Y3ScHf4Ag4 in Cm | PET-MAD-S 1.6 (machine-learned potential) | average volume per atom: 22.6 Å^3/atom
TiAu2 in I4/mmm | TM | average volume per atom: 16.6 Å^3/atom; vs experiment: volume 16.74 Å³/atom (diffraction)
Y2NS in R3m | BEEF-vdW | average volume per atom: 18.1 Å^3/atom
ZrSiSe in P4/nmm | DFT-LDA | average volume per atom: 17.7 Å^3/atom; vs experiment: volume 18.30 Å³/atom (diffraction)
Ag2AuTlTiTe4 in P-42m | TPSS | average volume per atom: 33.8 Å^3/atom
Zr₂CaTeO₈ in Cmmm, -3% biaxial strain parallel to (001) | r²SCAN+rVV10 | average volume per atom: 12.2 Å^3/atom
Ir₂NbTi₃ in Cmmm | r2SCAN meta-GGA | average volume per atom: 15.4 Å^3/atom
palmierite-type barium orthovanadate, +1.5% strain applied along the [11̄00] axis | r²SCAN+D3(BJ)-ATM+SOC | average volume per atom: 15.8 Å^3/atom; vs experiment: unstrained Ba3V2O8 (R-3m): volume 15.70 Å³/atom (diffraction)
Zr₃C₂Si in P6₃/mmc | GGA-PBEsol | average volume per atom: 14.8 Å^3/atom
Zn2SSe in P-4m2 | GGA-PBEsol | average volume per atom: 20.8 Å^3/atom
BeSiP2 in I-42d | DFT-LDA | average volume per atom: 16.1 Å^3/atom
B19 TiAu in Pmma, +0.5% biaxial strain in the (001) plane | HSE06 hybrid DFT | average volume per atom: 17.0 Å^3/atom; vs experiment: unstrained TiAu (Pm-3m): volume 17.23 Å³/atom (diffraction)
Ba3LaO4 in C2/m | GGA-PBEsol | average volume per atom: 19.3 Å^3/atom
TmBi2S4Br in P4/mmm | GGA-PBEsol | average volume per atom: 25.2 Å^3/atom
SiB₆ (silicon hexaboride) in Pm3̄m | GGA-PBEsol | average volume per atom: 9.9 Å^3/atom; vs experiment: volume 10.06 Å³/atom (diffraction)
Pd₅Mn in Cmmm | r2SCAN meta-GGA | average volume per atom: 14.9 Å^3/atom
Al₃V₂ in C2/m | GGA-PBEsol | average volume per atom: 14.2 Å^3/atom
Ir₇Mn in Fm3̄m | HSE06 hybrid DFT (remark: not the ground state; doubtful) | average volume per atom: 14.1 Å^3/atom
Zn₂MgF₆ in P3̄1m, pressure: 12 GPa | r2SCAN meta-GGA | average volume per atom: 10.1 Å^3/atom
GaSe in C2/m | PET-OMat-S+D3(BJ) (machine-learned potential) | average volume per atom: 24.6 Å^3/atom; vs experiment: GaSe (P63/mmc): volume 24.13 Å³/atom (diffraction)
In₄GeS₃ in I4/mmm, +2% strain applied along the [100] axis | HSE06 hybrid DFT | average volume per atom: 22.3 Å^3/atom
ordered PbCdS₁.₅Se₀.₅ in R3̄m | r2SCAN meta-GGA | average volume per atom: 23.9 Å^3/atom
Mg₂Ge (dimagnesium germanide) in P4/nmm | GGA-PBEsol | average volume per atom: 20.2 Å^3/atom
PbCsSb in P3m1 | PET-MAD-S 1.6 (machine-learned potential) | average volume per atom: 43.2 Å^3/atom